At the r2SCAN level, BCuHg$_{2}$S$_{4}$ (space group I$\bar{4}$) shows a volume per atom of 19.2 Å³ per atom.
According to r2SCAN, Ge$_{2}$K$_{2}$O$_{7}$Zr (space group C2/c) has a volume per atom of 14.5 Å³ per atom. In experiments on it, the volume is 14.42 Å³/atom (diffraction).